DFT results

Formula & Symmetry & System & Functional & Remark & Result & observed \\
\hline
GaAlNP & P3m1, No. 156 & neutral point defect v$_\text{Al}$ (next to 3 N), pure-element reservoirs, 36-atom supercell & GGA-PBE & - & formation energy 3.19 eV & - \\
Na$_{2}$PtO$_{3}$ & Fddd, No. 70 & point defect Ga$_\text{Pt}$, 1 out of 4 & PBEsol0 & doubtful & net spin moment of the cell 1 μB & - \\
NbPS & Immm & neutral Nb vacancy, 30-atom cell & r²SCAN & - & density of states within about 0.4 eV of the Fermi level 0.259 states/eV per atom & - \\
Ti$_{3}$NbCN$_{3}$ & R3m, No. 160 & point defect O$_\text{N}$ (site 2 of 3), 8.33% O doping & GGA-PBEsol & - & density of states within about 0.4 eV of the Fermi level 0.401 states/eV per atom & - \\
Zn4SSeTe2 & Cm & - & HSE06@PBE & - & calculated band gap 1.77 eV & - \\
TaTi$_{7}$Si$_{8}$ & Pmmm, No. 47 & point defect Nb$_\text{Ti}$ (site 5 of 5), 1 out of 14 & GGA-PBE & doubtful: it includes the strain energy of another functional's geometry & substitution energy 0.34 eV & - \\
ordered Mg$_{0.25}$Zn$_{0.75}$O & P3m1, No. 156 & neutral point defect v$_\text{O}$ (site 3 of 4), 32-site supercell & HSE06@PBE & - & calculated widest gap near the Fermi level 1.857 eV; calculated gap between filled and empty levels 1.857 eV & Mg0.25Zn0.75O (alloy, P63mc): band gap 3.83 eV (film, optical absorption) \\
TaMnSi$_{4}$ & C2/m, No. 12 & - & PET-OMat-S (machine-learned potential) & without LO-TO splitting & highest zone-center phonon frequency 428 cm-1 & - \\